Computed values

[HSE06@PBE] monoclinic HgMg3S4 (Cm, No. 8): computed band gap = 2.65 eV
[GW (G0W0@PBE)] trigonal lanthanum yttrium oxide (P3m1, No. 156): computed band gap = 5.68 eV
[PBEsol] rhombohedral Co3NiGeSi3 (R3, No. 146), (0001) biaxial strain, ε = -2%: computed band gap = 0.00 eV
[LAK] D022-TiGa3 (I4/mmm, No. 139), (100) biaxial strain, ε = +1.6%: computed band gap = 0.00 eV [lab value: unstrained TiGa3 (tetragonal, I4/mmm): band gap = 0 eV (a metal, no gap)]
[rev-vdW-DF2] trigonal Sn2Mo2SSe7 (P3m1, No. 156), (11-20) biaxial strain, ε = -1.6%: computed band gap = 0.00 eV
[HSE06@PBE] rhombohedral CdP2SnS6 (R-3, No. 148), ordered R-3 structure with 100% unlike-atom pairs: computed band gap = 2.12 eV
[PBE0@PBE] indium monoselenide, 2D form, uniaxial strain ε_yy = +2.4%, y in-plane and ⊥ shortest lattice vector: computed band gap = 2.58 eV
[PBE] cubic MoRu3 (Pm-3m, No. 221): computed band gap = 0.00 eV
[HSE06] TiSiC2 (P3m1), -1.5% biaxial strain in the (0001) plane: computed band gap = 1.80 eV
[LAK] orthorhombic LuAP (Imma, No. 74): computed band gap = 5.32 eV
[PBE0] orthorhombic SiGe (Imm2, No. 44): computed band gap = 1.75 eV [lab value: Si0.5Ge0.5 (alloy, amorphous): optical gap = 1.43 eV (film, hydrogenated a-Si,Ge:H, about 50 at.% Ge, magnetron sputtered, Tauc plot)]
[GLLB-SC] Ag2O3 (Fdd2), +2.4% uniaxial strain along [001], other dimensions held: computed band gap = 1.33 eV
[PBE0] tetragonal Y2ScInN4 (I4/mmm, No. 139), (110) biaxial strain, ε = -1%: computed band gap = 2.18 eV
[HSE06@PBE] orthorhombic Mg2Cd2SSeTe2 (Pmm2, No. 25), +1% equibiaxial strain in (001), other strain components zero: computed band gap = 1.84 eV
[PBEsol] tetragonal CsAuBr3 perovskite: computed band gap = 0.61 eV [lab value: band gap = 1.6 eV]
[PBEsol] monoclinic ZrTiNb4N6 (C2, No. 5): computed band gap = 0.00 eV
[r2SCAN] trigonal W2Ta (P-3m1, No. 164): computed band gap = 0.00 eV
[LDA] YIr2Si2 (I4/mmm), at 3 GPa: computed band gap = 0.00 eV [lab value: YIr2Si2 (P4/nmm) at ambient pressure: band gap = 0 eV (a metal, no gap)]
[r2SCAN] Pb6ZnSe7 (R-3m): computed band gap = 0.33 eV
[PBE] orthorhombic germanium tetrahydride (Cmcm, No. 63): computed band gap = 0.00 eV
[optB88-vdW] monoclinic TaNbCN (Cm, No. 8), -1.2% [100] uniaxial strain: computed band gap = 0.00 eV
[RPBE] cubic dicobalt silicide (Fm-3m, No. 225): computed band gap = 0.00 eV [lab value: Co2Si (Pnma): band gap = 0 eV (metallic, no gap)]
[HSE06] β-Mg3As2 (P-3m1): computed band gap = 1.45 eV [lab value: Mg3As2 (cubic, Ia-3): band gap = 2.6 eV]
[GW (G0W0@PBE)] trigonal ScCu2GaO4 (P-3m1, No. 164), -1.6% [0001] uniaxial strain: computed band gap = 2.27 eV